DFT results

compound	symmetry	system	method	remark	result	experiment
SrTc2Ge2	#74	-	r²SCAN	-	formation energy -0.37 eV per atom	-
Zr5N4	#87	(130) face	r²SCAN	-	work function 2.70 eV	-
orthorhombic perovskite LaYO3	-	-	HSE	-	theoretical band gap 6.31 eV	-
GdBiFe2O6	#31	-	HSEsol	-	theoretical band gap 3.01 eV	GdBiFe2O6 (alloy, Pnma): band gap 1.8 eV (UV-vis absorption)
Ca3Y2C10	#71	-	r²SCAN, for the best-conducting or the mean polarisation	-	photon energy at which transitions between bands give an ε2 of 1 for the best-conducting or the mean polarisation 3.32 eV; energy of the lowest plasmon for the best-conducting or the mean polarisation 2.08 eV	-
Pd2Pb5Te2	#166	-	r²SCAN+rVV10	-	volume 28.5 Å³ per atom	-
Cu3AsSe3S	#8	-	r²SCAN	-	formation energy -0.22 eV per atom	-
La2Lu(BO3)3	#14	-	r²SCAN	-	shear modulus 50 GPa; Young's modulus 130 GPa	-
La4Bi3	#139	-	r²SCAN+rVV10	the magnetic order is undecided	largest atomic moment 0.06 μB; magnetisation 0.01 T; size of the spin polarisation at Fermi level 9 %; lead of parallel spins over the best other order 0.0 meV per magnetic atom	-
Mg2B2N	#166	spin-orbit: if heavy	r²SCAN	-	phonon-limited resistivity at 300 K along the best direction in r2SCAN, with any correction for spin-orbit coupling 13.13 μΩ cm; ratio of the highest to the lowest resistivity by direction in r2SCAN, with any correction for spin-orbit coupling 1.70; phonon-limited resistivity at 77 K by Ziman's formula in r2SCAN, with any correction for spin-orbit coupling 0.67 μΩ cm; rise of the phonon-limited resistivity with temperature at 300 K 0.538 % per K; Drude lifetime of the electrons at 300 K in r2SCAN, with any correction for spin-orbit coupling 8.7 fs; plasma energy in r2SCAN, with any correction for spin-orbit coupling 5.57 eV	-
NaInSb2	P-421m	temperature: 600, bands: hse06, carriers: holes, doping: 19	AMSET without the carriers' screening of phonons (r²SCAN's bands fitted to HSE06's, with spin-orbit coupling)	-	mobility of holes at 600 K by AMSET 119 cm²/(V s); mobility of holes at 600 K by AMSET along the second-best axis 127 cm²/(V s); share of polar phonons in the pure crystal's scattering of holes at 600 K 95 %; rate at which polar phonons scatter holes in the pure crystal at 600 K 36.5 per ps; mobility with 10¹⁹ holes per cm³ at 600 K by AMSET 93 cm²/(V s); conductivity with 10¹⁹ holes per cm³ at 600 K by AMSET 149 S/cm	-
MgCrRhS4	Imma	(110) surface	r²SCAN	-	ionization energy 5.39 eV	-
RbK2Bi2InS6	#164	-	r²SCAN+rVV10	-	density 4.70 g/cm³; energy above competing phases 26 meV/atom; cohesive energy 3.41 eV/atom	-
Mo3N2	P63/mmc	-	Meep, on r²SCAN	-	wire-grid extinction ratio at 365 nm 52.8 dB; wire-grid transmittance at 365 nm 59 %	-
InSb3O6	Pbca	-	Meep, on r²SCAN+rVV10 with the gap of HSE06	-	wire-grid extinction ratio at 193 nm 47.6 dB; wire-grid transmittance at 193 nm 28 %	-
TeSe2O6	#4	-	r²SCAN+rVV10	-	bulk modulus 31 GPa	-